DFT results

chalcopyrite magnesium silicon nitride, +2.4% (001) biaxial strain; HSE06@PBE; calculated electronic band gap 4.91 eV [experiment: unstrained MgSiN2 (Pna21): band gap = 5.6 eV (X-ray emission and absorption)]
C31H19N3 (space group Cc), -1.5% (001) biaxial strain; SCC-DFTB+LJ (tight binding); calculated electronic band gap 2.78 eV
C6H6Ga2F2O4 (space group P-1); HSE06+D3; calculated electronic band gap 4.59 eV
CSi3 (space group P3m1); DFT (PBEsol); density of states within about 0.4 eV of the Fermi energy 0.216 states/eV per atom
Mg2Sn2P3As (space group C2); PET-MAD-S 1.6 (machine-learned potential); B0 57 GPa
CsBiS2 (space group R3m); DFT (LDA); B0 46 GPa
AgSbTe2 (space group R-3m); SevenNet-l3i5 (machine-learned potential); B0 48 GPa [experiment: AgSbTe2 (rocksalt (B1), disordered Ag/Sb, Fm-3m): bulk modulus = 45 GPa (powder, 300 K, high-pressure X-ray diffraction)]
ZrTiPd2Si2 (space group R3m), +0.8% (11-20) biaxial strain; AM05; reciprocal of the direction-averaged inverse hole effective mass 0.754 m0
ScAuLiAl (space group F-43m); BLYP; volume 17.3 Å³/atom
YbCd2P2 (space group P-3m1); MACE-MPA-0 (machine-learned potential) (remark: without LO-TO splitting); highest Γ-point phonon frequency 254 cm^-1
K2VBr6 (space group Fm-3m), ferromagnetic (001) sheets with alternating magnetization; DFT (PBEsol); mass density 3.845 g/cm^3; nearest-neighbor distance averaged over all atoms 2.715 angstrom
MnCoSi (space group P-62m); OFR2; magnetization M 1.19 Bohr magnetons per atom
MgSr2PdO5 (space group Immm); PET-MAD-S 1.6 (machine-learned potential); volume 14.0 Å³/atom
barium orthostannate (Ba2SnO4) (space group Fddd); DFT (LDA); electron effective mass m* 0.38 m0
YScAl2N4 (space group I-4m2); DFT (r2SCAN); volume 11.0 Å³/atom
LiMgLa2Ru2Si4 (space group C222), +1.5% (001) biaxial strain; DFT (r2SCAN); density of states within about 0.2 eV of the Fermi energy 0.715 states/eV per atom; strain energy 4.535 meV/atom; average in-plane normal stress (+ tensile, − compressive) 2.576 GPa
Cs2PdSe2 (space group Immm); CAM-B3LYP; calculated smallest direct gap 5.439 eV
Lu4FeMg3 (space group P4/mmm); DFT (r2SCAN); B0 56 GPa
Hf5Cd4Al (space group P4/mmm), +1.5% biaxial strain in the (001) plane; DFT (PBEsol); volume 20.0 Å³/atom
Na2NiSnO4 (space group P2/m), up-up-down spin configuration; DFT (r2SCAN); magnetization M 0.08 Bohr magnetons per atom
NaLi2MoO4 (space group P-421m); DFT (PBEsol); reflectance at 589 nm 25.45 %; refractive index n (λ = 589 nm) 2.937; extinction coefficient at 589 nm 0.509; refractive index n (λ = 193 nm) 1.736; extinction coefficient at 193 nm 1.276
Cs3KRb2S6 (space group Imm2); DFT (LDA); calculated electronic band gap 1.56 eV
MgHg2S3 (space group Cc), +2.4% [010] uniaxial strain; hybrid DFT (HSE06); volume 25.0 Å³/atom
UPtSn (space group P-62m), +1% [1-100] uniaxial strain; DFT (LDA); density of states within about 0.2 eV of the Fermi energy 2.619 states/eV per atom; electron spin polarization in an energy window around EF 71.67 %; maximum local spin moment 2.179 Bohr magnetons